First-principles data

crystal & space group & case & experiment & method & V/N [Å³ per atom] \\
\hline
cobalt monosulfide & #194 & pressurized to 7.5 GPa & CoS (P63/mmc) at ambient pressure: volume = 12.66 Å³/atom (diffraction) & DFT (LDA) & 11.2 \\
MgSnO2 & Imma & Imma order & - & DFT-r2SCAN & 17.0 \\
CuAl$_5$ & #123 & - & - & DFT-PBEsol & 15.2 \\
TaNbP2O10 & Pm & - & - & PET-OMat-S+D3(BJ) (machine-learned potential) & 12.8 \\